Computed values

When ordered GeS₀.₅Se₀.₂₅Te₀.₂₅ (space group Pm) ((001) biaxial strain, ε∥ = +2%, ε⊥ = 0) is calculated with rev-vdW-DF2, the mean distance to the nearest neighbour is 2.503 Å and the shortest distance from Te to its first shell of neighbours is 2.746 Å. When Al₄PtCuCo₂ (space group P1) (-0.8% strain applied along the [001] axis) is calculated with PET-OMAD-S (machine-learned potential), the energy relative to the unstrained cell is 0.550 meV/atom and the uniaxial stress, positive in tension is -1.707 GPa. When YSc₂N₃ (space group C2/m) (lattice parameters set to Sc₂InN₃ values) is calculated with LDA, the density of states within about 0.4 eV of the Fermi level is 0.046 states/eV per atom. When zinc telluride (ZnTe) is calculated with bond-order (force field), the volume is 27.4 Å³/atom. In experiments on it, the volume is 28.22 Å³/atom (diffraction).